DFT results

compound, space group, case, method, result, observed
Ba2BiTaO6, C2/m, "+2% uniaxial strain along [001], other dimensions held", BEEF-vdW, calculated smallest direct gap 2.622 eV, "Ba2BiTaO6 (R-3): band gap 3.2 eV (film, 40 nm, optical absorption)"
Li2MgSiTe4, I-42m, +2% uniaxial strain along [100], HSE, calculated band gap 2.23 eV, -
Ga2Hf2VZn2Zr, C222, -, r2SCAN+SOC, calculated band gap 0.00 eV, -
Ni2PdRuSi8, P4/mmm, -, r²SCAN, calculated band gap 0.00 eV, -
Hf2ZrSnSe8, P3m1, -, r2SCAN+D3(BJ), lowest optical phonon at the zone centre (negative if imaginary) 14.92 cm⁻¹, -
MoSi2-type HfPd2, -, -, r2SCAN+rVV10+SOC, formation energy -0.82 eV per atom, -
C, Fd-3m, -1.2% uniaxial strain along [111], AIREBO (force field), volume 5.6 Å³ per atom, unstrained C (Fd-3m): volume 5.67 Å³/atom (diffraction)
antiperovskite Ba3OSn, -, -, DFT-LDA, lowest optical phonon at the zone centre (negative if imaginary) 34.80 cm⁻¹, -